1. Pt$_{3}$Sc (space group Pm$\bar{3}$m), same cell size and shape as YPt$_{3}$: MACE-MPA-0 (machine-learned potential) wavenumber of the lowest-lying optical phonon at the Brillouin zone centre (negative if imaginary) 87.48 cm⁻¹
2. cubic Lu$_{2}$O$_{3}$: DFT (PBEsol) wavenumber of the lowest-lying optical phonon at the Brillouin zone centre (negative if imaginary) 80.18 cm⁻¹
3. Ti$_{2}$LiN$_{3}$ (space group Cmcm): DFT (PBEsol) wavenumber of the lowest-lying optical phonon at the Brillouin zone centre (negative if imaginary) -293.7 cm⁻¹
4. CoNiSn2 (space group P4/mmm): DFT (PBE) wavenumber of the lowest-lying optical phonon at the Brillouin zone centre (negative if imaginary) 53.43 cm⁻¹
5. AlInN$_{2}$ (space group P3m1): PET-OMAD-S (machine-learned potential) wavenumber of the lowest-lying optical phonon at the Brillouin zone centre (negative if imaginary) 136.8 cm⁻¹
6. ZrPbO$_{3}$ (space group Amm2): SevenNet-0 (machine-learned potential) wavenumber of the lowest-lying optical phonon at the Brillouin zone centre (negative if imaginary) -66.85 cm⁻¹
7. PtCuAl (space group I4mm): PET-OMat-S (machine-learned potential) wavenumber of the lowest-lying optical phonon at the Brillouin zone centre (negative if imaginary) 138.8 cm⁻¹
8. Al$_{3}$ScIn$_{4}$N$_{8}$ (space group Cm): PET-MAD-S 1.6 (machine-learned potential) wavenumber of the lowest-lying optical phonon at the Brillouin zone centre (negative if imaginary) 78.35 cm⁻¹
9. SnO$_{2}$ (space group Fddd): DFT (PBEsol) wavenumber of the lowest-lying optical phonon at the Brillouin zone centre (negative if imaginary) -108.3 cm⁻¹, average high-frequency dielectric constant 3.024, long-wavelength refractive index n$_{∞}$ averaged over polarisation directions 1.739 [experimental value: SnO2 (P42/mnm): electronic permittivity = 4.05 (average over crystal directions); SnO2 (rutile, P42/mnm): refractive index = 2 (approximate)]
10. Al$_{2}$NiRu (space group P4/mmm), -3% (001) biaxial strain, out-of-plane dimension fixed: PET-OMat-S (machine-learned potential) wavenumber of the lowest-lying optical phonon at the Brillouin zone centre (negative if imaginary) 184.0 cm⁻¹
11. SnSiO$_{4}$ (space group F$\bar{4}$3m): DFT (PBE) wavenumber of the lowest-lying optical phonon at the Brillouin zone centre (negative if imaginary) -120.9 cm⁻¹, average high-frequency dielectric constant 2.247, long-wavelength refractive index n$_{∞}$ averaged over polarisation directions 1.499, birefringence Δn (n$_{e}$ − n$_{o}$) 0.000
12. RuTiPb$_{2}$O$_{6}$ (space group Fm$\bar{3}$m): SevenNet-0 (machine-learned potential) wavenumber of the lowest-lying optical phonon at the Brillouin zone centre (negative if imaginary) -127.2 cm⁻¹